When tetragonal SrTiO3 in I4/mcm is calculated with GGA-PBEsol, the mean electronic relative permittivity is 6.370 and the long-wavelength refractive index (mean over directions) is 2.524. Experimentally, SrTiO3 (Pm-3m) has an electronic permittivity of 6.2 (from n squared). Experimentally, SrTiO3 (cubic, Pm-3m) has a refractive index of 2.38 (at 656.3 nm). We ran GGA-PBE on MoCrB2 in I41md and found that its density of states within about 0.2 eV of the Fermi level is 0.487 states/eV per atom. When IrRhPt$_6$ in No. 187 ((0001) plane strained biaxially by -3.6%, remaining dimensions unchanged) is calculated with r2SCAN+D3(BJ)+SOC, the density of states within about 0.2 eV of the Fermi level is 1.297 states/eV per atom. When Sr2AlTaO6 in C2/m (+1.5% uniaxial strain along [010]) is calculated with GGA-PBEsol, the calculated smallest direct gap is 3.543 eV. We ran vdW-DF-C09 on Ti$_2$SnSiO$_8$ in No. 47 (at 4 GPa) and found that its mean electron effective mass is 0.79 electron masses. We ran rigid-ion Morse (force field) on SnSiO$_4$ in No. 109 and found that its volume is 10.2 Å³ per atom. When a free-standing 2D crystal of GaSe is calculated with HSE, the calculated smallest direct gap is 2.776 eV. When TiLaO3 in R-3 is calculated with GGA-PBE, the density is 5.587 g/cm³, the mean distance to the nearest neighbour is 2.125 Å, the lattice constant a is 5.619 Å, the lattice constant c is 15.31 Å and the mean distance from the La site to its 6 nearest neighbours is 2.463 Å. When wurtzite MgO (sheared by +1.12% between the [1$\bar{1}$00] and [11$\bar{2}$0] axes) is calculated with GGA-PBEsol (remark: without LO-TO splitting), the highest zone-center phonon frequency is 528 cm⁻¹. As measured, unstrained MgO (rocksalt, Fm-3m) has a highest zone-centre phonon of 396 cm⁻¹ (single crystal, 300 K, infrared spectroscopic ellipsometry). We ran r²SCAN on Ni3Cu3Al2 in Pmm2 and found that its density is 7.613 g/cm³, its mean distance to the nearest neighbour is 2.509 Å, its lattice constant a is 4.105 Å, its lattice constant b is 5.090 Å, its lattice constant c is 4.392 Å and its mean distance from the Al site to its 12 nearest neighbours is 2.534 Å. We ran GGA-PBEsol on Cs$_2$RbI$_3$ in No. 139 (ε_[001] = +1.5%, uniaxial) (remark: without LO-TO splitting) and found that its highest zone-center phonon frequency is 70 cm⁻¹. We ran r²SCAN on Mg$_2$SnSiO$_6$ in No. 146 and found that its calculated smallest direct gap is 4.488 eV. When TiSiC2 in P63mc (on the lattice of NbSiC2) is calculated with GGA-PBE, the mean distance to the nearest neighbour is 1.968 Å and the mean distance from the Ti site to its 4 nearest neighbours is 2.065 Å. We ran r²SCAN on Ge$_2$SiC in No. 8 and found that its formation energy is 0.34 eV per atom. When scheelite SrWO$_4$ in No. 88 (at 6 GPa) is calculated with GGA-PBE, the lattice constant a is 5.367 Å, the lattice constant c is 11.72 Å, the density is 6.601 g/cm³, the mean distance to the nearest neighbour is 1.915 Å, the shortest distance from W to its first shell of neighbours is 1.793 Å and the longest distance from W to its first shell of neighbours is 1.793 Å. Experiment gives SrWO4 (scheelite, I41/a) at ambient pressure a = 5.417, c = 11.951 Å and a density of 6.354 g/cm³. We ran GGA-PBE on HfZr$_2$N$_3$ in No. 164 and found that its density of states within about 0.2 eV of the Fermi level is 0.313 states/eV per atom.